DFT results

crystal  space group  case  experimental value  method  remark  result
intermetallic PtCd3  P4/mmm  -  -  DFT (PBEsol)  -  second-order elastic constant C33 105.8 GPa; second-order elastic constant C44 14.49 GPa; ν_VRH 0.402; longitudinal wave speed cL in a polycrystal 3.153 km s⁻¹
Zr3SeS2  R32  -  -  hybrid DFT (HSE06)  -  Hill shear modulus 92.63 GPa; Hill Young's modulus EH 229.0 GPa; highest zone-center phonon frequency of the computed cell 327.4 cm^-1; alloy formation enthalpy from the P-6m2 parent compounds ZrS and ZrSe 20.95 meV per atom; ν_VRH 0.236; longitudinal wave speed cL in a polycrystal 6.521 km s⁻¹
intermetallic MoAu4  R-3m  -  -  EAM (force field)  -  V/N 17.0 Å³/atom
CaCd4Se4Te  Cm  -  -  DFT (r2SCAN)  doubtful: the cell and its end members may not have kept one structure  alloy formation enthalpy from the I4/m parent compounds Ca5Se4Te and Cd5Se4Te 5.271 meV per atom
Cu2MnSiSe4  I-42m  -  -  DFT (LDA)  -  E_form -0.29 eV/atom
FeRuSi2 (iron ruthenium silicide)  P4/mmm  -  -  DFT (LDA)  -  alloy formation enthalpy from the Pm-3m parent compounds FeSi and RuSi 74.01 meV per atom
ordered MgS0.75Te0.25  R3m  -  -  LDA+U  -  V/N 24.3 Å³/atom
intermetallic Ti6Cd2Cu  Fmmm  -  -  DFT (LDA)  -  density of states N(E) averaged over approximately EF ± 0.2 eV 0.846 states/eV per atom
Sr2CuAgAl4Si2  C2  -  -  PET-OMat-S (machine-learned potential)  -  transverse acoustic velocity vT in polycrystalline form 3.132 km s⁻¹; Debye temperature from elastic constants 379.1 K
intermetallic NiCu3In2  P-3m1  -  -  DFT (LDA)  -  V/N 13.6 Å³/atom
ordered MgCl1.5Br0.5  Pmm2  -  -  GLLB-SC  -  CBM effective mass 0.42 m_0
columbium carbide  P-62m  -  NbC (Fm-3m): volume = 11.16 Å³/atom (diffraction)  PET-OMAD-S (machine-learned potential)  -  V/N 12.0 Å³/atom
body-centered cubic elemental lithium  -  +2.4% strain applied along the [001] axis  -  HISS  -  density of states N(E) averaged over approximately EF ± 0.2 eV 0.396 states/eV per atom; average electron speed at the Fermi level 10.34 10⁵ m/s; strain-induced change in total energy -0.183 meV per atom; uniaxial stress (+ tensile, − compressive) 0.055 GPa
caesium azide  R-3m  -  -  DFT (PBEsol)  -  εs 5.1
intermetallic Ta2FeCoPt4  Cmmm  -  -  rMS-RPBEl  -  net magnetization 0.48 μB per atom
intermetallic Zr2AgAl  P4/mmm  -  -  DFT (PBEsol)  -  E_form -0.31 eV/atom
CaTiN2 (calcium titanium nitride)  R-3m  -  -  WC  -  calculated energy gap 0.00 eV
PbSnSSe  P2/m  -1.5% strain applied along the [100] axis  -  optB88-vdW  -  V/N 27.3 Å³/atom
Ag2NaAsSe4  I-4  on the lattice of Ag2CuAsSe4  -  SevenNet-0 (machine-learned potential)  without LO-TO splitting  highest phonon wavenumber at q = 0 (without LO–TO splitting) 280 cm^-1
Sr2MgTe3 (strontium magnesium telluride)  P-3m1  -  -  PET-OMat-S (machine-learned potential)  -  V/N 34.0 Å³/atom
Sn3Ge2CPb2  R3m  -  -  PET-MAD-S 1.6 (machine-learned potential)  -  bulk elastic modulus 44 GPa
Sr2AgAuBi2  Cm  -  -  vdW-DF-cx  doubtful: it includes the strain energy of another functional's geometry  alloy formation enthalpy from the P63mc parent compounds SrAuBi and SrAgBi 0.748 meV per atom
ordered SnSe0.5S1.5  R-3m  -  -  WC  doubtful: it includes the strain energy of another functional's geometry  alloy formation enthalpy from the Fd-3m parent compounds SnS2 and SnSe2 1.812 meV per atom
YSc2In2N5 (yttrium scandium indium nitride)  R-3m  (0001)-plane biaxial strain: -2.25%  -  PET-OMAD-S+D3(BJ) (machine-learned potential)  -  strain-induced change in total energy 16.56 meV per atom; average of the two in-plane principal stresses (tension taken as positive) -10.20 GPa
intermetallic PtZn2Cu  Cmmm  -  -  hybrid DFT (HSE06)  -  transverse acoustic velocity vT in polycrystalline form 2.059 km s⁻¹; Debye temperature from elastic constants 287.3 K
SrCaS2O8  R-3  -  -  r2SCAN+D4  -  direction-averaged hole mass mh (harmonic mean) 2.795 m_0
AuCu2In  P4/mmm  -  -  DFT (r2SCAN)  -  density of states N(E) averaged over approximately EF ± 0.2 eV 0.266 states/eV per atom; unscreened plasma energy averaged over polarisation directions 8.677 eV; in-plane Drude plasma frequency 8.701 eV; c-axis Drude plasma frequency 8.627 eV; product of resistivity and electron mean free path, averaged over directions 8.448 10⁻¹⁶ Ω m²; basal-plane ρλ 8.523 10⁻¹⁶ Ω m²
hexagonal Mn3Ge  -  -0.75% strain applied along the [0001] axis  -  DFT (r2SCAN)  -  V/N 14.0 Å³/atom
LiRh2NiC (lithium rhodium nickel carbide)  P4/mmm  -  -  MACE-MPA-0 (machine-learned potential)  -  lowest optical phonon frequency at Γ (imaginary shown as negative) 75.60 cm^-1
ordered Ga0.25Al0.75As  P-43m  (001)-plane biaxial strain: +3%  -  DFT (r2SCAN)  -  V/N 23.5 Å³/atom
CaZn3O4 (calcium zinc oxide)  R3m  -  -  mBJ  -  CBM effective mass 0.41 m_0
intermetallic Zr2AuZn  Cmmm  -  -  DFT (PBEsol)  -  ν_VRH 0.356; longitudinal wave speed cL in a polycrystal 4.218 km s⁻¹; transverse acoustic velocity vT in polycrystalline form 1.996 km s⁻¹; Debye temperature from elastic constants 252.9 K